With r²SCAN+U, we obtain for Fe2MnGeO6 (space group R3) a magnetization M of 0.50 μ_B/atom. With DFT (r2SCAN), we obtain for Pd3LaSi2 (space group Imma) an E_form of -0.83 eV per atom. With r²SCAN+rVV10, we obtain for CuRbBrCl2 (space group I4/mcm) an E_form of -1.32 eV per atom. Calculations on LiRh2B2 (space group C2/c) with DFT (r2SCAN) yield a cell volume per atom of 13.8 Å³ per atom. Calculations on GdO(OH) (space group Pmn21) with r²SCAN+rVV10 yield a magnetization M of 0.00 μ_B/atom. Calculations on Gd2Co7-type Co7La2 with DFT (r2SCAN) yield a ΔE vs. competing phases of 91 meV atom⁻¹ and a DOS at EF of 0.90 per eV per atom. With r²SCAN+U, we obtain for ZrP2O7 (space group R-3) a magnetization M of 0.00 μ_B/atom. With DFT (PBE), we obtain for GdTaN2 (space group P63/mmc) a K0 of 237 GPa. With DFT (r2SCAN), we obtain for Li8IrO6 (space group R-3) a first-stage gravimetric O2 release capacity of 9.3 %. With hybrid DFT (HSE06), we obtain for BeLiBO3 (space group P-1) a calculated bandgap energy of 8.16 eV. Calculations on TaI5 (space group P-1) with rev-vdW-DF2 yield a magnetization M of 0.00 μ_B/atom. Calculations on ZnMn4S5 (space group R3m) with r²SCAN+rVV10 yield a cell volume per atom of 20.7 Å³ per atom. When CaCO3 (Pnma) is measured, the density is 2930 kg/m³ (orthorhombic, 298 K). When CaCO3 (R-3c) is measured, the cohesive energy is 2849.3 kJ/mol (298.15 K, enthalpy of atomisation at 298 K). With r²SCAN+rVV10, we obtain for aragonite CaCO3 a ρ_calc of 3.02 g/cc, a ΔE vs. competing phases of -220 meV atom⁻¹ and an atomization energy per atom of 6.18 eV per atom. With r²SCAN+rVV10, we obtain for CsFeSe2 (space group Immm) a cell volume per atom of 31.4 Å³ per atom. With DFT (r2SCAN), we obtain for Zn3Y3N5 (space group R3m) a cell volume per atom of 13.2 Å³ per atom. Calculations on GdPtSn (space group F-43m) (compare: structure) with RPBE against the same structure yield a RPBE energy relative to the lower-energy structure reported for its trial of 73 meV atom⁻¹. Calculations on NbLi6RbO6 (space group R-3m) with DFT (r2SCAN) yield an E_form of -2.32 eV per atom. Calculations on NaFe(SeO4)2 (space group C2/m) with DFT (PBE) yield an E_form of -0.93 eV per atom. Calculations on Be2InF7 (space group C2/m) with DFT (r2SCAN) yield a ρ_calc of 2.70 g/cc and an atomization energy per atom of 4.80 eV per atom. Calculations on Al2CoThSi (space group I4mm) with DFT (r2SCAN) yield a modulus of rigidity of 71 GPa and a tensile modulus of 178 GPa. Calculations on MoScLa2O6 (space group P21/c) with DFT (r2SCAN) yield a maximum magnetic moment on an individual atom of 1.48 μ_B, a magnetization of 0.00 T and a min(E_non-FM) − EFM of -163 meV per magnetic atom. Calculations on Cs2AgF6 (space group I4/mmm) with r²SCANh yield an E_form of -2.00 eV per atom. As measured, SnTl2Cl6 (Fm-3m) has a volume of 27.53 Å³/atom (diffraction). Calculations on SnTl2Cl6 (space group Fm-3m) with DFT (PBE) yield a cell volume per atom of 30.1 Å³ per atom. Calculations on RhCuF6 (space group R-3) with DFT (r2SCAN) yield a maximum magnetic moment on an individual atom of 0.99 μ_B, a magnetization of 0.25 T and a min(E_non-FM) − EFM of 38 meV per magnetic atom.